Formula	Space group	System	Theory	Remark	Result	measured
zinc-blende AlAs	F-43m	(110) surface, 10.1 Å film	DFT-PBEsol	-	ionization potential (IP) 5.35 eV	AlAs (F-43m): ionisation energy = 6 eV
Janus PtSSe	-	atomically thin sheet, 3 layers thick	DFT (LDA)	doubtful	E$_{vac}$ − E$_F$ 5.80 eV	-
Ta2NbWAl12	Pmmm	-	PBE+rVV10L	-	near-Fermi-level density of states (DOS, window half-width ≈ 0.4 eV) 0.241 states/eV per atom	-
hexagonal ordered Sn$_{0.5}$Ge$_{0.5}$	#186	-	DFT (r2SCAN)	-	lattice parameter a 4.318 angstrom; cell parameter along the c axis 7.120 angstrom; density 5.528 g/cm3; mean nearest-neighbour (NN) spacing 2.649 angstrom; smallest separation between two non-hydrogen atoms 2.649 angstrom	-
trigonal ordered Sn$_{0.25}$Ge$_{0.75}$	#164	(10-10)-oriented surface, H-terminated 3.6 Å slab	DFT-PBEsol	-	ionization potential (IP) 4.71 eV	-
triclinic ordered W$_{0.5}$Mo$_{0.5}$TeS$_{0.5}$Se$_{0.5}$	#1	Sn dopant on a Mo site (site 2 of 2), 1/4 substitution	SevenNet-0+D3(BJ) (machine-learned potential)	-	substitutional energy 1.49 eV	-
TaNbC2	P-6m2	neutral Ta interstitial, 32-atom cell, from the pure elements	DFT (LDA)	doubtful: it includes the strain energy of another functional's geometry	E$_{form}$ 4.24 eV	-
InSb	Imm2	(100) surface, 11.2 Å film	DFT-PBEsol	-	γ$_{surf}$ 0.44 J m⁻²	-
monoclinic ordered In$_{0.5}$Al$_{0.5}$P$_{0.25}$As$_{0.75}$	#8	(010)-oriented surface, 4.1 Å thick layer	PBEsol+D3	-	conduction band minimum below the vacuum level 3.55 eV	-
3R-tungsten disulfide	-	-	HSE06@PBE	-	theoretical lowest direct band-gap energy E$_{dir}$ 2.362 eV	smallest direct gap = 2.06 eV (3R, 77 K, A exciton transition energy, exciton binding not added)
MnB2	P6/mmm	Zr substituting for Mn, 1 in 8	DFT-PBEsol	doubtful	substitutional energy -0.83 eV	-
YLuCl6	-	sheet	RPBE	-	ionization potential (IP) 8.04 eV	-
β-FeB	Pnma	(010) surface, 8.8 Å film	DFT-PBE	-	magnetic moment per atom 0.65 μB/atom	-
monoclinic niobium oxide diiodide	#5	atomically thin sheet, 1L	HSE06@PBE	-	theoretical lowest direct band-gap energy E$_{dir}$ 1.837 eV	-
tetragonal TaGa$_3$	#139	-	PET-MAD-S 1.6 (machine-learned potential)	-	cell volume per atom 15.5 Å^3/atom	volume = 16.05 Å³/atom (diffraction)
anti-NiAs-type niobium nitride	-	neutral N vacancy, 36 atoms/cell	DFT (LDA)	-	near-Fermi-level density of states (DOS, window half-width ≈ 0.4 eV) 0.296 states/eV per atom	-